First-principles data

DFT (r2SCAN) gives pyrochlore Mn2O7Tl2 (remark: the magnetic order is undecided) a magnetic moment of 0.5 μB/atom. Experiment gives it a saturation moment per atom of 0.498 μB (pyrochlore).
r²SCAN+rVV10 predicts that Ca2Ho3Se6 (space group C2/m) has a formation energy of -2.2 eV/atom.
r²SCAN with the gap of HSE06, with independent particles predicts that BBaCuGdO5 (space group P4bm) has a film's extinction coefficient k at 193 nm of 0.06 and a film's refractive index n at 193 nm of 1.97.
DFT (r2SCAN) predicts that the (150) Ca2InN surface (space group Cmcm) has a surface energy of 0.7 J/m2.
r²SCAN with the coupling to phonons gives Zr5O2N (space group C2/c) a Sommerfeld coefficient γ in r2SCAN of 11.78 mJ/(mol K²).
the Boltzmann equation for a metal (r²SCAN, scaled by Ziman's formula, with PBEsol's spin-orbit correction) gives Cu2Ta3 (space group I4/mmm) a phonon-limited resistivity at 77 K by Ziman's formula in r2SCAN, with any correction for spin-orbit coupling of 4.55 μΩ cm.
r²SCAN's bands fitted to HSE06's (with spin-orbit coupling) gives β-GaSe a band gap of the bands used, in HSE06 with spin-orbit coupling of 1.69 eV.
DFT (r2SCAN) gives ZnInON (space group P3m1) (temperature: 300) a lattice thermal conductivity along c at 300 K by the Boltzmann equation in r2SCAN of 25.17 W/(m K).
DFT (r2SCAN) gives Ga3AlN4 (space group Pm) a density of 5.44 g/cm³, an energy above competing phases of 4 meV/atom and a cohesive energy of 4.78 eV/atom.
r²SCAN+rVV10 gives Be2Nb (space group Fd-3m) a formation energy of -0.2 eV/atom. When it is measured, the formation enthalpy is -0.2111 eV/atom (298.15 K).
DFT (r2SCAN) predicts that Nb3O (space group R-3c) has a theoretical band gap of 0.0 eV.
DFT (r2SCAN) predicts that Ba2ZnTeO6 (space group Fm-3m) has an electron mass in the lightest direction of 0.25 mₑ, an electron mass in the heaviest direction of 0.25 mₑ, an electrons' distance to the next band at their edge of 4.08 eV, an electrons' least distance to the next band, among the states near their edge of 4.02 eV, a distance from the electrons' edge to the other spin's of 0.00 eV and a hole mass in the lightest direction of 2.21 mₑ.
DFT (r2SCAN) predicts that Mn3Si (space group Pm-3n) has a bulk modulus of 81 GPa.
r²SCAN+rVV10 gives AlCu2InTe4 (space group I-42m) a volume of 28 Å³/atom.
DFT (r2SCAN) predicts that KLiHgTe2 (space group I-4m2) has an electronic permittivity by r2SCAN of 6.93.
DFT (r2SCAN) predicts that CaSb2Te4 (space group R-3m) has a theoretical Kane energy of the transition across the least direct gap of 0.53 eV.
BSE on r²SCAN predicts that α-NaO3V has a linear dichroism of the O K edge of 4.67 Mb and a depth of the O K edge's first peak under the conduction band by the Bethe-Salpeter equation of 3.3 eV.
r²SCAN+rVV10 gives PtCdBi (space group F-43m) a volume of 23 Å³/atom.
a learned potential, harmonic, on a structure that the potential relaxed and DFT didn't gives NiO6Sr2W (space group I4/m) a lowest optical phonon at Γ (negative if imaginary) by a learned potential of 37 cm⁻¹, a highest phonon at Γ without the LO shift by a learned potential of 863 cm⁻¹, a lowest phonon among the waves that double the cell (negative if imaginary) by a learned potential of 27 cm⁻¹, a most imaginary phonon (negative, or 0 if there is none) by a learned potential of 0 cm⁻¹, a top of the phonon spectrum by a learned potential of 863 cm⁻¹ and a mean phonon frequency by a learned potential of 328 cm⁻¹. Experiment gives it a highest zone-centre phonon of 850 cm⁻¹ (powder, Raman).
rev-vdW-DF2 predicts that Al3AuNb2 (space group P63/mmc) has a volume of 16 Å³/atom.
PBEsol, from the Fermi surface gives HgOZr3 (space group Pm-3m) a mean plasma frequency of 3.61 eV.
G0W0@r²SCAN predicts that O7Ti2Tl2 (space group C2/m) has a theoretical excess of the least direct gap over the band gap by G0W0, before the exciton of 0.06 eV.
DFT (r2SCAN) gives the (100) S3SrV surface (space group Cmc21) a surface energy of 0.3 J/m2.
DFT (r2SCAN) predicts that HfN5Y5 (space group C2/m) has a plasma energy in r2SCAN of 3.89 eV, a resistivity at 300 K of a square wire 8 nm wide in r2SCAN of 53.2 μΩ cm, a phonon-limited resistivity at 77 K by Ziman's formula in r2SCAN of 3.04 μΩ cm, a Drude lifetime of the electrons at 300 K in r2SCAN of 10.1 fs, a rise of the phonon-limited resistivity with temperature at 300 K of 0.431 % per K and a ratio of the highest to the lowest resistivity by direction in r2SCAN of 1.04.
DFT (r2SCAN) gives Li5YS4 (space group Immm) a formation energy of -1.7 eV/atom.
ensemble Monte Carlo (on r²SCAN's valleys corrected by HSE06) predicts that AuIn3O6 (space group P-1) has a mean velocity of electrons over their first 50 nm at 300 kV/cm of 1.89 10⁷ cm/s and a drift velocity of electrons at 300 kV/cm of 1.15 10⁷ cm/s.
r²SCAN+rVV10 predicts that the (01-18) In4Li3Y surface (space group R-3m) has a work function of 3.6 eV.
hybrid DFT (HSE06) gives Al6Ba5O14 (space group Cmc21) a theoretical least direct gap of 5.58 eV, a density of 4.65 g/cm³ and an energy above competing phases of 71 meV/atom.
Boltzmann equation in r²SCAN gives Nb4O15Sr5 (space group P-3c1) a share of the lattice thermal conductivity that is tunnelling between modes at 300 K by the Boltzmann equation in r2SCAN of 37.85 % and a mean width of the phonons, as a share of their frequency, in r2SCAN at 300 K of 3.7 %.
DFT (r2SCAN) predicts that AcAu3Ga2 (space group Pnma) has a formation energy of -0.6 eV/atom.
DFT (r2SCAN) predicts that GdIr (space group Cmcm) has a theoretical band gap of 0.0 eV.
DFT (r2SCAN) predicts that Ag2In (space group C2/c) has a volume of 19 Å³/atom.